DFT results

1. eta2-AlCu (C2/m, No. 12): EAM (force field) volume 13.4 Å³ per atom [expt.: volume = 14.03 Å³/atom (diffraction)]
2. WS2 (P63/mmc), +3.6% biaxial strain in the (0001) plane, other dimensions held: PBE+D3(BJ) energy relative to the unstrained cell 39.28 meV/atom, mean in-plane stress, positive in tension 9.582 GPa
3. FePd3 (C2/m, No. 12): LDA net moment 1.01 μB per atom [expt.: FePd3 (Cu3Au type, Pm-3m): saturation moment per atom = 1.06 μB (300 K)]
4. rock-salt HLi: SCAN energy of formation -0.48 eV per atom [expt.: formation enthalpy = -21.6 kcal/mol (rock-salt)]
5. Ga2SeS (P63mc), -1% uniaxial strain along [1-100]: HSE06@PBE calculated band gap 1.91 eV
6. CrO4W (Cmmm, No. 65), +1% uniaxial strain along [001]: PBE calculated band gap 0.00 eV
7. Al8BaCa (Cmmm, No. 65): PBEsol density of states within about 0.2 eV of the Fermi level 0.269 states/eV per atom
8. Ti2CO2 (I-4m2), -2.4% biaxial strain in the (110) plane: PBE+D3(BJ) volume 12.2 Å³ per atom
9. O4Sn3Zn (P-1, No. 2): LDA+U (remark: doubtful: it includes the strain energy of another functional's geometry) energy relative to the Pmm2 order with 35% unlike pairs -10.80 meV/atom
10. M'-GdO4Ta, +1.5% biaxial strain in the (100) plane: PBEsol volume 12.7 Å³ per atom [expt.: unstrained GdO4Ta (P2/c): volume = 12.61 Å³/atom (diffraction)]
11. F6HgMnRb2 (I4/mmm, No. 139): PBE+U volume 17.8 Å³ per atom
12. N3Sc2Y (I4/mmm, No. 139), +0.8% biaxial strain in the (001) plane: PBEsol (remark: without LO-TO splitting) top optical phonon 590 cm⁻¹
13. tetragonal As2BaFe2, +2% uniaxial strain along [110]: PBE (remark: doubtful) volume 19.9 Å³ per atom [expt.: unstrained As2BaFe2 (I4/mmm): volume = 20.43 Å³/atom (293 K, diffraction)]
14. AsFeRe (P-62m, No. 189), at 10 GPa: PBE density of states within about 0.2 eV of the Fermi level 0.679 states/eV per atom, spin polarisation near the Fermi level 25.30 %, largest spin moment on one atom 0.320 μB
15. MoSSe7W3 (P3m1, No. 156), +1% biaxial strain in the (0001) plane: rev-vdW-DF2 strain normal to the (0001) plane -0.457 %
16. CoFe4Ni3 (I4/mmm, No. 139): PBE density of states within about 0.2 eV of the Fermi level 0.772 states/eV per atom, spin polarisation near the Fermi level -47.43 %, largest spin moment on one atom 2.707 μB
17. HfN2V (R-3m, No. 166): PBEsol energy of formation -1.55 eV per atom
18. beta-O2Pb (P42/mnm, No. 136), +1.6% uniaxial strain along [110]: PET-OMat-S (machine-learned potential) lowest optical phonon at the zone centre (negative if imaginary) 84.60 cm⁻¹
19. CdHg4Se5 (I-4m2, No. 119): RPBE calculated band gap 0.00 eV
20. Y6ScGaN8 (P2/m): PET-MAD-S 1.6 (machine-learned potential) energy of formation -1.74 eV per atom
21. Cr3O8W (Cmmm, No. 65), +1.6% biaxial strain in the (001) plane, other dimensions held: PBE density of states within about 0.4 eV of the Fermi level 0.241 states/eV per atom, spin polarisation near the Fermi level 86.28 %, largest spin moment on one atom 2.740 μB
22. WHf2SiO8 (Imm2): PBEsol energy of formation -2.85 eV per atom
23. SSeSn, 2D form: PBEsol calculated smallest direct gap 0.934 eV
24. GaGe2S5Sb, 2D form: HSE06 calculated smallest direct gap 1.121 eV
25. RuSi (Fm-3m, No. 225), at 4.5 GPa: r2SCAN volume 14.0 Å³ per atom
26. S6Sn2Zr (C2/m, No. 12): HSE06@PBE calculated smallest direct gap 1.981 eV
27. GePbPd4 (P-6m2, No. 187): PBEsol calculated band gap 0.00 eV
28. BaMg4 (I4/mmm): PBEsol lowest optical phonon at the zone centre (negative if imaginary) 82.54 cm⁻¹
29. Ag2MgO4Si (I-4, No. 82): MACE-MPA-0 (machine-learned potential) lowest optical phonon at the zone centre (negative if imaginary) 21.73 cm⁻¹
30. YScAl4N6 (Cm): PBEsol mean electron mass 0.76 electron masses
31. Mo3ReS8 (P-6m2, No. 187), at 0.5 GPa: GFN1-xTB (tight binding) (remark: doubtful: it relaxed to a cell whose proportions differ from the given one's by over 8%) volume 17.6 Å³ per atom
32. LiCuO2 (C2/m), at 5 GPa: PBE calculated band gap 0.34 eV